DFT results

Task: estimate the HSE06+D3(BJ)-ATM result for trigonal Cd5HgSe6 (P3m1, trigonal).
Answer: calculated bandgap energy 1.11 eV

Task: estimate the HSE06@PBE result for beta-Ga2O3 (C2/m).
Answer: calculated bandgap energy 4.01 eV
Experimentally, it has a band gap of 4.9 eV (direct).

Task: estimate the GW (G0W0 from PBE) result for B3 zinc oxide.
Answer: calculated bandgap energy 1.68 eV
When ZnO (F-43m) is measured, the band gap is 3.27 eV (zinc blende).

Task: estimate the rev-vdW-DF2 result for trigonal B3Ga3N4Sb2 (P3m1, trigonal).
Answer: calculated bandgap energy 0.00 eV

Task: estimate the LDA result for ScBi2AlO6 (R-3).
Answer: calculated bandgap energy 2.59 eV

Task: estimate the HSEsol result for tetragonal ordered In0.5Al0.5P (P-4m2, tetragonal).
Answer: calculated bandgap energy 2.05 eV
In the lab, In0.5Al0.5P (alloy, F-43m) shows a smallest direct gap of 2.69 eV (film, 5 K).

Q: What does PBE0@PBE give for rhombohedral ordered Cd0.5Zn0.5Se (R3m, rhombohedral) (on the lattice of CdZnS2)?
A: The calculated bandgap energy is 2.70 eV.
When unstrained Cd0.5Zn0.5Se (alloy, F-43m) is measured, the band gap is 2.1 eV (experimental value quoted from Adachi's 2009 compilation).

Task: estimate the HSE06@PBE result for monoclinic GeN4SiZn2 (P21, monoclinic) (-0.5% biaxial strain in the (001) plane).
Answer: calculated bandgap energy 4.42 eV

Task: estimate the r²SCAN result for cubic perovskite lanthanum aluminate (+3% uniaxial strain along [111], other dimensions held).
Answer: calculated bandgap energy 3.92 eV
As measured, unstrained LaAlO3 (amorphous) has a band gap of 5.6 eV.

Q: What does PBEsol give for SiGe (P3m1) (+1.6% biaxial strain in the (0001) plane)?
A: The calculated bandgap energy is 0.19 eV.
Measurements on Si0.5Ge0.5 (alloy, amorphous) find an optical gap of 1.45 eV (film, hydrogenated a-Si,Ge:H, about 50 at.% Ge, glow discharge, Tauc plot).

Task: estimate the PBE result for orthorhombic GeSiTaTi (Pmmn, orthorhombic) (-1.2% biaxial strain in the (100) plane).
Answer: calculated bandgap energy 0.00 eV

Task: estimate the HSE06 result for Mg2CdZn2O5 (R3m).
Answer: calculated bandgap energy 2.09 eV